First-principles data

cubic TlHg [Pm-3m], (110) facet, 10.6 Å slab
functional: optB86b-vdW
calculated band gap Eg: 0.00 eV

orthorhombic Y3AsS2 [Immm], (100) facet, 3.9 Å slab
functional: HSE06 hybrid DFT
calculated band gap Eg: 0.00 eV

tetragonal ZnAgZr4 [P4/mmm], (110) facet, 9.2 Å slab
functional: HSE06 hybrid DFT
calculated band gap Eg: 0.00 eV

monoclinic Tl2ScLuSe4 [P2/m]
functional: HSE12
calculated band gap Eg: 1.40 eV

hexagonal AuLiC2 [P-6m2]
functional: HSE06 hybrid DFT
calculated band gap Eg: 2.30 eV

orthorhombic Li7NaO8 [Imm2]
functional: DD-r2SCANH
calculated band gap Eg: 7.85 eV

tetragonal ULiN2 [I4_1/amd], (001) facet, 8.3 Å slab
functional: PBEsol+D3(BJ)
calculated band gap Eg: 0.00 eV

rhombohedral WLiNa2O3F3 [R3]
functional: r2SCANh
calculated band gap Eg: 5.85 eV

tetragonal GaAu2MgBa [I-4m2], (100) facet, 6.6 Å slab
functional: HSE06 hybrid DFT
calculated band gap Eg: 0.00 eV

orthorhombic Cu2BaSe2, (001) facet, 21.3 Å slab
functional: HSE06 hybrid DFT
calculated band gap Eg: 1.63 eV
measured: bulk Cu2BaSe2 (Pnma): band gap 1.63 eV (diffuse reflectance)

Y2ZrZn3 [P-3m1], (10-10) surface, 12.6 Å film
functional: HSE06 hybrid DFT
calculated band gap Eg: 0.00 eV

monoclinic In2AuPd8 [C2/m], (100) facet, 13.4 Å slab
functional: HSE06 hybrid DFT
calculated band gap Eg: 0.00 eV

SrPdSi [P213]
functional: SCAN+rVV10
calculated band gap Eg: 0.00 eV

orthorhombic CoPTe [Pca2_1], (100) facet, 11.6 Å slab
functional: GW (G₀W₀@r2SCAN)
calculated band gap Eg: 0.53 eV

orthorhombic Co3MnB2 [Fmm2], (110) facet, 3.6 Å slab
functional: DFT (PBEsol)
calculated band gap Eg: 0.00 eV

Ti2MoAl8Ni [P3m1]
functional: N12-SX
calculated band gap Eg: 0.00 eV

trigonal Sc2BaS3 [P-3m1]
functional: HSE06 hybrid DFT
calculated band gap Eg: 0.00 eV

monoclinic GeSnO4 [P2_1/c]
functional: HSE06@PBE
calculated band gap Eg: 2.93 eV

orthorhombic Ta2Si [Pnma]
functional: HSE06 hybrid DFT
calculated band gap Eg: 0.00 eV
measured: Ta2Si (I4/mcm): band gap 0 eV (metallic, no gap)

hexagonal In5Sr [P6/mmm]
functional: HSE06 hybrid DFT
calculated band gap Eg: 0.00 eV

Hf3ZrIn3 [P63/m], (0001) surface, 10.0 Å film
functional: DFT (PBEsol)
calculated band gap Eg: 0.00 eV

orthorhombic AuPtMg2Ba [Fmm2]
functional: HSE06 hybrid DFT
calculated band gap Eg: 0.00 eV

orthorhombic NiRh2 [Pmmn], (010) facet, 9.2 Å slab
functional: HSE03
calculated band gap Eg: 0.00 eV

RbAuTe [P63/mmc], (11-20) surface, 7.0 Å film
functional: HSE12s
calculated band gap Eg: 2.18 eV

monoclinic Nb2ScO6 [P2_1/c], (010) facet, 7.1 Å slab
functional: r2SCAN meta-GGA
calculated band gap Eg: 0.00 eV

tetragonal Al5Co4Ru [P4/mmm]
functional: r2SCAN+rVV10
calculated band gap Eg: 0.00 eV

monoclinic NbZr5C5 [C2/m], (100) facet, 14.7 Å slab
functional: r2SCAN+SOC
calculated band gap Eg: 0.00 eV

tetragonal Mn2NbTa3 [P4/mmm], (110) facet, 8.7 Å slab
functional: HSE06 hybrid DFT
calculated band gap Eg: 0.00 eV

tetragonal GaRu3Ti2 [P4/mmm], (110) facet, 8.6 Å slab
functional: r2SCAN+SOC
calculated band gap Eg: 0.00 eV

orthorhombic Cs2As2P [Fmmm]
functional: PBE0
calculated band gap Eg: 1.81 eV

tetragonal Sc2As [P4/nmm], (001) facet, 22.3 Å slab
functional: vdW-DF-cx
calculated band gap Eg: 0.00 eV

monoclinic Pb2SeO4F2 [C2/c]
functional: HSE06 hybrid DFT
calculated band gap Eg: 4.90 eV